crystal & space group & method & remark & result & measured \\
\hline
L21 Ru2VSi & - & HSEsol & - & calculated energy gap 0.00 eV & - \\
orthorhombic CaGeO3 perovskite & - & revPBE+D3 & - & incompressibility 172 GPa & bulk modulus 198 GPa (perovskite) \\
CsOs2O6 & Fd-3m & AM05 & - & unit-cell parameter a 10.154 Å & a = 10.149 Å (β-pyrochlore) \\
CrVO4-type InVO4 & - & DFT (PBEsol) & - & formation energy from the elements -2.10 eV/atom & - \\
beta-FeB & Pnma & r2SCAN+D3 & - & elastic stiffness constant C33 475 GPa; elastic stiffness constant C44 198 GPa; elastic stiffness constant C66 203 GPa & - \\
Tl2Hg3Te4 & C2/c & HSE06 hybrid DFT & - & calculated energy gap 1.54 eV & optical gap 0.9 eV (at an unstated temperature) \\
AlB2-type TiB2 & - & r2SCAN meta-GGA & - & unit-cell parameter a 3.028 Å; c-axis length 3.228 Å & a = 3.03, c = 3.21 Å (AlB2 type) \\
CsCl-type CsI & - & LAK & - & long-wavelength transverse optical (TO) phonon frequency 61.3 cm-1 & zone-centre TO phonon 63.71 cm⁻¹ \\
YNiAl & P-62m & r2SCANh & - & V/N 18.0 Å3/atom & - \\
SrGa2S4 & Fddd & BEEF-vdW & - & V/N 24.6 Å3/atom & - \\
diopside (CaMgSi2O6) & C2/c & vdW-DF2 & - & formation energy from the elements -3.18 eV/atom & formation enthalpy -3203 kJ/mol (C2/c, 298 K) \\
Bi2MnTe4 & R-3m & HSE06 hybrid DFT & in its own antiferromagnetic order & magnetic moment per atom 0.00 μ_B/atom & - \\
calcite-type FeBO3 & R-3c & revPBE & - & spin contribution to the Fe magnetic moment 3.77 μB & ordered moment 4.7 μB (for Fe, at 77 K) \\
TmPt2 & Fd-3m & DFT (PBEsol) & - & unit-cell parameter a 7.542 Å & a = 7.556 Å (MgCu2 type (C15)) \\
1T-NiTe2 & P-3m1 & BLYP & - & magnetic moment per atom 0.00 μ_B/atom & - \\
B1 LiCl & - & revPBE & - & optical permittivity ε_opt 2.83 & electronic permittivity 2.7 (NaCl type, infrared reflectivity oscillator fit) \\
Sr2(VO)3(SeO3)5 & Pnma & HSE06+D3 & - & formation energy from the elements -1.79 eV/atom & - \\
CaB4O7 & P2_1/c & r2SCAN0 & - & calculated energy gap 8.73 eV & - \\
BaTi5O11 & P21/c & B3LYP & - & static εr 60.3 & static permittivity 41 (ceramic, microwave frequency, hot pressed at 1050 C) \\
orthorhombic Bi2S3 & - & MS2 & - & isotropic shear modulus 17.0 GPa; E (polycrystalline average) 43.1 GPa; ν (polycrystalline) 0.265; elastic stiffness constant C11 33.1 GPa; elastic stiffness constant C12 18.7 GPa; elastic stiffness constant C13 14.4 GPa & Young's modulus 41.5 GPa \\
chalcopyrite CdGeP2 & I-42d & optB88-vdW & - & V/N 23.0 Å3/atom & volume 22.15 Å³/atom (diffraction) \\
spinel ZnCr2O4 & - & r2SCAN+U & - & formation energy from the elements -2.26 eV/atom & formation enthalpy -1548.1 kJ/mol (298 K) \\
FeGe(OH)6 & P1 & r2SCAN0 & - & formation energy from the elements -1.38 eV/atom & - \\
Cs2ZnGe3Te8 & P2_12_12_1 & DFT (PBEsol) & - & formation energy from the elements -0.38 eV/atom & - \\